Relaxed structures from a DFT study of C on F's site in MgF2 (P42/mnm)

They can include metastable forms and reference structures, such as a clean host or a free molecule. Learned potentials proposed many of the starting structures, and made any amorphous part.

A periodic cell (CF51Mg26, charge +1, net moment 2 μB), relaxed in DD-RSH-CAM:
78
Lattice="9.2388 0 -3.0447 0 4.6194 -9.1341 4.6194 9.2388 0" pbc="T T T"
F 8.252 5.471 -10.678
F 10.181 12.883 -10.656
Mg 6.896 6.917 -10.648
F 10.164 8.421 -10.577
F 8.303 10.187 -10.567
Mg 11.537 11.473 -10.638
Mg 9.244 4.629 -9.2
F 10.663 6.054 -9.15
F 3.298 7.814 -9.18
Mg 4.691 4.566 -9.114
F 6.001 6.039 -9.132
F 7.811 7.855 -9.149
Mg 9.226 9.249 -9.064
Mg 4.657 9.269 -9.139
F 10.643 10.641 -9.092
F 6.016 10.683 -9.138
F 12.474 12.425 -9.144
F 7.851 12.472 -9.128
F 0.896 3.762 -7.683
F 8.298 5.566 -7.724
F 5.558 3.723 -7.587
F 3.718 5.544 -7.637
Mg 6.908 6.965 -7.63
F 10.138 8.321 -7.578
F 5.534 8.361 -7.605
F 3.705 10.108 -7.613
F 8.319 10.149 -7.58
F 12.99 10.162 -7.593
Mg 11.572 11.542 -7.605
Mg 6.932 11.579 -7.627
Mg 2.402 7.029 -7.535
Mg 9.104 4.721 -6.247
F 3.205 3.243 -6.107
F 7.876 3.222 -6.072
Mg 4.619 4.64 -6.098
F 10.626 5.939 -6.087
F 6.06 6.025 -6.089
F 7.86 7.806 -6.088
Mg 4.651 9.269 -6.076
Mg 9.242 9.251 -6.078
F 6.021 10.687 -6.107
F 10.638 10.665 -6.094
F 3.255 7.867 -6.035
Mg 2.313 2.329 -4.612
Mg 6.891 2.315 -4.567
F 0.872 3.747 -4.578
F 5.539 3.744 -4.583
F 8.42 5.418 -4.57
F 3.736 5.552 -4.582
Mg 2.316 6.929 -4.554
Mg 6.942 6.944 -4.575
Mg 11.53 6.872 -4.587
F 10.153 8.29 -4.596
F 5.561 8.366 -4.556
F 12.856 10.091 -4.61
F 8.355 10.139 -4.546
F 10.068 3.05 -3.994
F 6.02 1.388 -3.054
F 3.256 3.285 -3.123
Mg 4.67 4.681 -3.074
F 10.618 5.931 -3.071
F 12.393 7.74 -3.052
F 7.876 7.796 -3.053
Mg 13.688 9.141 -3.077
Mg 9.315 9.154 -3.072
F 1.495 1.455 -3.03
F 7.77 3.245 -3.007
F 6.073 6.044 -3.047
F 3.216 7.795 -3.037
Mg 4.63 9.249 -3.047
Mg 9.127 4.675 -2.896
Mg 2.718 2.246 -1.667
F 3.845 0.8 -1.541
F 5.499 3.712 -1.545
F 3.717 5.504 -1.537
Mg 6.923 6.981 -1.508
F 5.507 8.363 -1.516
C 1.056 1.873 -0.208
